Computed values

With DFT-r2SCAN, we obtain for cubic TiBaO3 (12 GPa) a cell length a of 3.920 angstrom, a volumetric mass density of 6.426 g/cm^3, an avg. NN distance r_NN of 2.123 angstrom, a minimum distance from O to its nearest neighbors of 1.960 angstrom, a longest center-to-vertex distance in the O coordination polyhedron of 1.960 angstrom and a volumetric change of -5.676 %. In the lab, TiBaO3 (cubic perovskite, Pm-3m) at ambient pressure shows a = 3.996 Å and a density of 6 g/cm³. Calculations on the indium gallium phosphide In3Ga2P5 [#119] with DFT-r2SCAN yield a direction-averaged hole mass m_h (harmonic mean) of 0.196 m0. With Stillinger-Weber (force field), we obtain for Zn2STe [I-42d] a volume per atom of 24.2 Å³/atom. With DFT-PBEsol, we obtain for the barium osmium phosphide Ba2OsP2 [#139] (4 GPa) a net magnetization of 0.05 μB per atom. With DFT-r2SCAN, we obtain for the Fe-Co-Cu compound Fe3Co3Cu4 [#156] (lattice parameters set to Fe3Co3Pd4 values) an avg. NN distance r_NN of 2.588 angstrom and an average Cu-site bond length (12 nearest neighbors) of 2.655 angstrom. Calculations on PtCo3Se4S4 [#12] with PBEsol+DMFT yield a largest screened d-shell local moment in the paramagnetic phase of 0.128 Bohr magnetons, an instantaneous d-shell moment (maximum over sites) of 1.354 Bohr magnetons and a QP mass enhancement of 1.142. With DFT-HSE06, we obtain for AlB2-type CrB2 [P6/mmm] a density of states N(E) averaged over approximately E_F ± 0.2 eV of 0.173 states/eV per atom, a spin polarization near the Fermi level of 6.39 %, a G_Hill of 213.5 GPa, an E_Hill of 489.6 GPa, an elastic stiffness c11 of 644.8 GPa and an elastic stiffness c12 of 97.55 GPa. Measurements on it find a shear modulus of 175 GPa (single crystal, 300 K, rectangular parallelepiped resonance), a Young's modulus of 540 GPa, a C11 of 583.7 GPa (single crystal, 300 K, rectangular parallelepiped resonance) and a C12 of 117.3 GPa (single crystal, 300 K, rectangular parallelepiped resonance). With DFT-r2SCAN, we obtain for C4H12Cl2CoN20 [#104] (8 GPa) a net magnetization of 0.03 μB per atom. With BEEF-vdW, we obtain for the Fe-Ru-Sn compound FeRu5Sn6 [#12] a net magnetization of 0.42 μB per atom. Calculations on Mn6CN2 [#162] with DFT-r2SCAN (remark: doubtful) yield a ΔH_f of -0.28 eV per atom. With optB88-vdW, we obtain for the Ti-Pt-Al compound TiPt2Al [#123] (-3% equibiaxial strain in (001)) a density of states N(E) averaged over approximately E_F ± 0.2 eV of 0.544 states/eV per atom, an average band velocity magnitude at E_F of 4.328 10⁵ m/s and an average in-plane stress (tensile positive) of -6.592 GPa. With DFT-r2SCAN, we obtain for La2Si2O7 [#4] (remark: without LO-TO splitting) an ω_max(Γ) of 952 cm^-1. With DFT-r2SCAN, we obtain for vacancy-ordered double perovskite Cs2SnCl6 [Fm-3m] a volumetric mass density of 3.468 g/cm^3, an avg. NN distance r_NN of 2.731 angstrom, a cell length a of 10.46 angstrom and an average Cs-site bond length (12 nearest neighbors) of 3.701 angstrom. In experiments on it, a = 10.381 Å (cubic). Calculations on Cd4N2Se [Cmcm] with DFT-r2SCAN yield a ΔH_f of 0.18 eV per atom. With SCAN+rVV10, we obtain for BaV4O6 [P4/mmm] a volume per atom of 10.8 Å³/atom. With DFT-PBEsol, we obtain for antifluorite Mg2Ge a volume per atom of 21.5 Å³/atom. Calculations on Hf2NiCu3AlGa [P3m1] (+1.5% biaxial strain in the (0001) plane) with vdW-DF-cx yield a density of states N(E) averaged over approximately E_F ± 0.4 eV of 0.434 states/eV per atom. With PBEsol+DMFT, we obtain for the Nb-Cu compound NbCu7 [#225] (-1.6% equibiaxial strain in (001)) a largest screened d-shell local moment in the paramagnetic phase of 1.033 Bohr magnetons, an instantaneous d-shell moment (maximum over sites) of 2.012 Bohr magnetons and a QP mass enhancement of 1.595. With DFT-PBEsol, we obtain for Al3B3Sb4As2 [#156] a θ_D^el of 335.3 K. Calculations on Kr [#229] with DD-r²SCANH yield a threshold energy for strong absorption (10 per micrometer) of 12.34 eV, a reflectance (589 nm) of 2.240 %, an index of refraction at 589 nm of 1.352, an extinction coefficient at 589 nm of 0.000, an index of refraction at 193 nm of 1.394 and an extinction coefficient at 193 nm of 0.000. In the lab, Kr (solid, Fm-3m) shows a refractive index of 1.346 (at 546.1 nm, solid at the triple point). Calculations on NiCu4Al2 [R-3m] with SevenNet-0 (machine-learned potential) yield a ΔH_f of -0.14 eV per atom. With DFT-HSE06, we obtain for Ag2CoSiTe4 [I-42m] a highest spin magnetic moment among all atomic sites of 2.500 Bohr magnetons. With DFT-HSE06, we obtain for stannite Cu2CdSnS4 [I-42m] a cell length a of 5.618 angstrom, a lattice constant c of 10.91 angstrom, a volumetric mass density of 4.691 g/cm^3, an avg. NN distance r_NN of 2.378 angstrom, a minimum distance from Cu to its nearest neighbors of 2.342 angstrom and a longest center-to-vertex distance in the Cu coordination polyhedron of 2.342 angstrom. Measurements on it find a = 5.586 Å (298 K) and a density of 4.778 g/cm³ (stannite, 300 K, X-ray). Calculations on the yttrium ruthenium silicide YRu3Si2 [#191] (+2% (10-10) biaxial strain, out-of-plane dimension fixed) with DFT-r2SCAN yield an avg. NN distance r_NN of 2.568 angstrom, a minimum distance from Si to its nearest neighbors of 2.438 angstrom and a longest center-to-vertex distance in the Si coordination polyhedron of 2.449 angstrom. Calculations on CuSbTe3 [#36] with DFT-PBEsol yield a ΔH_f of 0.00 eV per atom. Calculations on the niobium vanadium iodide NbVI6 [#162] (uniaxially strained by +0.75% along [11-20]) with r²SCAN+D3(BJ) yield a volume per atom of 36.2 Å³/atom. Calculations on WZrSe2Te2 [#164] with rev-vdW-DF2 yield a ΔH_f of -0.48 eV per atom. Calculations on GdYP2 [R-3m] (+2.4% biaxial strain in the (0001) plane) with PBEsol+U yield a net magnetization of 1.75 μB per atom. Calculations on PbSnSeTe [#160] with DFT-HSE06 yield a theoretical band-gap energy of 0.40 eV. With rVV10, we obtain for CTe2 [#64] (3 GPa) a density of states N(E) averaged over approximately E_F ± 0.2 eV of 0.135 states/eV per atom. With DFT-HSE06, we obtain for MgCd2Hg2Te5 [Imm2] (+4.5% biaxial strain in the (001) plane) a cell length a of 4.842 angstrom, a length of lattice vector b of 4.842 angstrom, a lattice constant c of 30.61 angstrom, a volumetric mass density of 5.962 g/cm^3, an avg. NN distance r_NN of 2.858 angstrom and a minimum distance from Mg to its nearest neighbors of 2.826 angstrom. With GFN1-xTB (tight binding), we obtain for the niobium molybdenum selenide NbMoSe4 [#164] (remark: doubtful: it relaxed to a cell whose proportions differ from the given one's by over 8%) a volume per atom of 18.8 Å³/atom.